DFT results

Calculations on β-tin(II) selenide(131) surface (outermost layer Sn, subsurface Se, from the bulk band edges) with r²SCAN+rVV10 yield a CBM depth below vacuum of 4.28 eV. Measurements on SnSe (orthorhombic (GeS-type, Pnma)) find an electron affinity of 4.03 eV ((100) face, photoemission plus optical absorption).